DFT results

tetragonal HfIr₄TiZn₂ [P4/mmm], P4/mmm order with 100% unlike pairs
functional: r2SCAN meta-GGA
volume: 14.7 A^3/atom

trigonal MnPt₆Sc₄Ti [P3̄m1]
functional: r2SCAN meta-GGA
ρ_calc: 11.65 g/cm3
mean distance to the closest neighbouring atom: 2.707 Å
lattice parameter a: 5.413 Å
c: 8.164 Å
average distance from the Pt site to its 12 nearest neighbors: 2.866 Å

orthorhombic MnO₈Sb₂Sn [Cmmm]
functional: r²SCAN+rVV10
remark: not the ground state
formation energy per atom: -1.78 eV per atom

orthorhombic sodium aurate [Cmcm], +3% uniaxial strain along [010]
functional: AM05
E_strained − E_unstrained: 4.189 meV/atom
axial stress under uniaxial loading (tensile positive): 2.835 GPa

Ag4SnBi [F-43m]
functional: HSE06 hybrid DFT
formation energy per atom: 0.06 eV per atom

orthorhombic Au₂GeO₄Sr [I222], -2% uniaxial strain along [010]
functional: HSE06 hybrid DFT
volume: 16.8 A^3/atom

rhombohedral Ca₂CoPt₃ [R3̄m]
functional: DFT (PBEsol)
remark: not the ground state
transverse elastic wave velocity in the polycrystal: 2.313 km/s
elastic Debye temperature θD: 296.6 K

tetragonal NbO₅V [P4/nmm]
functional: DFT-LDA
calculated band gap: 1.30 eV

H-type lanthanum disilicate [P1̄], +1.6% uniaxial strain along [010]
functional: TASK
calculated smallest valence-to-conduction band gap at the same k-point: 6.076 eV

Au3NbTe4 [P-42m]
functional: HSE06 hybrid DFT
calculated band gap: 0.00 eV

WReSeS3, sheet, +2% uniaxial strain along a shortest lattice vector, other dimensions held
functional: DFT (PBEsol)
density of electronic states g(E) within roughly 0.2 eV on either side of the Fermi level: 0.511 states/eV per atom
E_strained − E_unstrained: 3.395 meV/atom
uniaxial stress as force per unit width (positive for tension): 1.865 N/m

tetragonal O₅Sr₂Ti₂ [P4/mmm]
functional: vdW-DF3-opt2
volume: 13.0 A^3/atom

orthorhombic dipotassium ditelluride [Pbam], on the lattice of RbTe
functional: DFT (PBEsol)
calculated band gap: 0.70 eV

Sr2ZrPbO6 [P21/c]
functional: HSE06 hybrid DFT
50th-percentile optical transition energy: 9.266 eV

tetragonal CH₄Bi₂O [P4̄2₁m], at 3 GPa
functional: r²SCAN+D3(BJ)
density of electronic states g(E) within roughly 0.4 eV on either side of the Fermi level: 0.172 states/eV per atom

tetragonal Al₃Bi₃Pd [I4mm], on the lattice of PdIn3Bi3
functional: DFT-LDA
calculated band gap: 0.00 eV

rhombohedral AlHf₂N [R3̄m]
functional: MACE-MPA-0 (machine-learned potential)
stiffness matrix element C44: 73.34 GPa
polycrystalline Poisson's ratio ν (Hill average): 0.306
aggregate compressional wave velocity VP: 4.981 km/s
transverse elastic wave velocity in the polycrystal: 2.633 km/s
elastic Debye temperature θD: 349.9 K

tetragonal FeGaMo₂N [P4/mmm]
functional: DFT (PBEsol)
net magnetization: 0.28 μB/atom

rhombohedral Cd₅Mg₂Te₇ [R3m], +2.25% biaxial strain in the (0001) plane
functional: r2SCAN meta-GGA
effective mass of electrons: 0.11 m_e

tetragonal CaMgSb [I4/mmm], -3% uniaxial strain along [001]
functional: HSE06 hybrid DFT
calculated band gap: 0.00 eV

orthorhombic Co₄Fe₂GeSi₃ [Pmm2]
functional: r2SCAN meta-GGA
density of electronic states g(E) within roughly 0.2 eV on either side of the Fermi level: 0.592 states/eV per atom
spin polarization near the Fermi level: -25.46 %
maximum spin magnetic moment on a single atom: 2.563 μB

triclinic C₅H₉NO₆S [P1̄], +1.5% uniaxial strain along [001]
functional: HSE06+D3
lattice parameter a: 5.632 Å
cell parameter along the b axis: 8.913 Å
c: 9.763 Å
ρ_calc: 1.627 g/cm3
mean distance to the closest neighbouring atom: 1.135 Å
minimum distance from H to its nearest neighbors: 1.015 Å
observed: C5H9NO6S (P-1): a = 5.666, b = 9.015, c = 9.775 Å (295 K, X-ray diffraction, on the paper's own axes)

tetragonal Al₂InZr [P4/mmm]
functional: r²SCAN+rVV10
remark: doubtful
mean Fermi velocity ⟨vF⟩: 6.511 10⁵ m/s

InCu2Sn4 [R-3m]
functional: DFT (PBEsol)
formation energy per atom: -0.01 eV per atom